Calculated properties

crystal	space group	system	method	remark	ω_max(Γ) [cm^-1]	experiment
Al₅GaP₆	#157	(0001) plane strained biaxially by -1.6%	r2SCAN+D3(BJ)-ATM	without LO-TO splitting	465	-
γ-TiAl	P4/mmm	+2% uniaxial strain along [100], other dimensions held	DFT (PBEsol)	without LO-TO splitting	301	-
ordered HgSe₀.₅Te₀.₅	#156	uniaxial [112̄0] strain of +1%	Stillinger-Weber (force field)	without LO-TO splitting	206	-
BaSrSnPbO6	Pmm2	-	SevenNet-0 (machine-learned potential)	without LO-TO splitting	677	-
TiIrO₄	#65	uniaxial [001] strain of +1%	MACE-MPA-0 (machine-learned potential)	without LO-TO splitting	667	-
LaPdBiSb	#129	-	MACE-MPA-0 (machine-learned potential)	without LO-TO splitting	133	-
CsLaS₂	#166	ε_biax = +3% in the (0001) plane, all other strains zero	PET-OMAD-S (machine-learned potential)	without LO-TO splitting	199	-
GaAlAsSb	R3m	-	DFT (PBE)	without LO-TO splitting	343	-
Zr₄Nb₂N₃	#12	-	MACE-MPA-0 (machine-learned potential)	without LO-TO splitting	495	-
HgZn3SeSTe2	Cm	-	Stillinger-Weber (force field)	without LO-TO splitting	404	-
3R-WS₂	-	at a pressure of 0.5 GPa	PET-OMAD-S+D3(BJ) (machine-learned potential)	without LO-TO splitting	435	WS2 (P63/mmc) at ambient pressure: highest zone-centre phonon = 438.3 cm⁻¹ (powder, 300 K, infrared reflectance)
ordered Ge₁.₅Si₁.₅N₄	#174	(0001) plane strained biaxially by +0.5%	DFT (PBE)	without LO-TO splitting	949	-
CdS	#186	fixed CdSe cell	PBE+D3	without LO-TO splitting	246	CdS (F-43m): highest zone-centre phonon = 246 cm⁻¹ (film, 4.1 nm, 100 K, in situ resonant Raman)
ordered In₀.₅Ga₀.₅N	#156	at a pressure of 9 GPa	PBEsol+D3	without LO-TO splitting	708	-
ordered Ga₀.₈₇₅Al₀.₁₂₅Bi	#115	-	DFT (PBEsol)	without LO-TO splitting	291	-
Sb2Te3	R-3m	+1.5% uniaxial strain along [11-20], other dimensions held	DFT (LDA)	without LO-TO splitting	164	unstrained Sb2Te3 (rhombohedral, R-3m): highest zone-centre phonon = 165 cm⁻¹ (Raman spectroscopy)
GaAs	-	[110]–[001] shear strain: +4.5%	DFT (r2SCAN)	without LO-TO splitting	271	unstrained GaAs (F-43m): highest zone-centre phonon = 267.5 cm⁻¹ (zone-centre TO phonon)
CsCl-type RbBr	#221	uniaxial [110] strain of +1.5%	SevenNet-l3i5+D3(BJ) (machine-learned potential)	without LO-TO splitting	79	RbBr (Fm-3m): highest zone-centre phonon = 88 cm⁻¹ (film, far-infrared transmission)
HfSi2C3	P3m1	-	SevenNet-l3i5 (machine-learned potential)	without LO-TO splitting	915	-
CdZnTe2	P3m1	+1.5% biaxial strain in the (0001) plane, other dimensions held	DFT (PBE)	without LO-TO splitting	161	-
CuMn₂O₃	#139	-	SevenNet-0 (machine-learned potential)	without LO-TO splitting	313	-
MoS₂	-	freestanding sheet, biaxial in-plane strain ε = -1.6%	SevenNet-l3i5 (machine-learned potential)	without LO-TO splitting	475	-
GaN	-	(112̄0) plane strained biaxially by +1.5%	DFT (PBEsol)	without LO-TO splitting	658	unstrained GaN (P63mc): highest zone-centre phonon = 692 cm⁻¹ (300 K, inelastic x-ray scattering)
ordered Ge₀.₇₅Si₀.₂₅	#156	uniaxial strain ∥ [0001]: -1.5%, transverse dimensions constant	DFT (LDA)	without LO-TO splitting	410	-